| Compound | Space group | Case | Method | Result | experimental value |
|---|---|---|---|---|---|
| BaPbHf2O6 | No. 225 | - | SevenNet-l3i5 (machine-learned potential) | arithmetic mean of the Voigt and Reuss shear moduli 90.76 GPa; E_Hill 229.1 GPa; c11 310.7 GPa; c12 85.39 GPa; c44 78.51 GPa; Poisson's ratio (Voigt–Reuss–Hill average) 0.262 | - |
| FeSi2 | No. 64 | pressurized to 6 GPa | r2SCAN+rVV10 | hole conductivity effective mass (directional harmonic mean) 0.272 m0 | FeSi2 (Cmce) at ambient pressure: hole mass 0.9 m_e (multi-band fit to Udono's measured conductivity) |
| Na2GaH5 | No. 123 | - | r²SCAN | V/N 12.1 Å3/atom | - |
| MoGeO4 | No. 47 | - | PBEsol | net magnetization 0.10 μB/atom | - |